Ti2Fe (I4/mmm); EAM (force field) (remark: doubtful: it relaxed to a cell whose proportions differ from the given one's by over 8%); volume: 15.1 Å³ per atom
MgCu2ZnO4 (Pmm2), Pmm2 order with 67% unlike pairs; SevenNet-l3i5 (machine-learned potential); volume: 11.3 Å³ per atom
Mn3P (Cmcm), -1.6% uniaxial strain along [010]; PBEsol; volume: 11.0 Å³ per atom; vs experimental value: unstrained Mn3P (I-4): volume 12.13 Å³/atom (diffraction)
Mo3 Ni2 O8 (P63mc), -1% uniaxial strain along [0001]; PBEsol (remark: doubtful: a label or description may not fit the structure that was computed); volume: 10.9 Å³ per atom
Ni3 Si4 (C2/m), -1.2% biaxial strain in the (010) plane; r²SCAN; volume: 12.3 Å³ per atom
TiW5Ge2 (P-4m2), at 12 GPa; r²SCAN; volume: 14.6 Å³ per atom
Ag2 Ba1 Ca1 F2 Te2 (P4mm); LDA; volume: 21.2 Å³ per atom
Ba2BiSbO6 (R-3), -1% biaxial strain in the (0001) plane; HSE06; volume: 15.5 Å³ per atom; vs experimental value: unstrained Ba2BiSbO6 (R-3): volume 15.66 Å³/atom (diffraction)
Ag4 Au1 Cu1 Sn4 (Pm); MACE-MPA-0 (machine-learned potential); volume: 22.0 Å³ per atom
Cu2ZnZrS4 (Pmn21); PET-OMat-S+D3(BJ) (machine-learned potential); volume: 19.4 Å³ per atom
Nb3PdO8 (Cm); r²SCAN; volume: 15.2 Å³ per atom
gold(III) chloride (P21/c), at 4 GPa; HSE06+D3; volume: 22.6 Å³ per atom; vs experimental value: AuCl3 (P21/c) at ambient pressure: volume 26.81 Å³/atom (diffraction)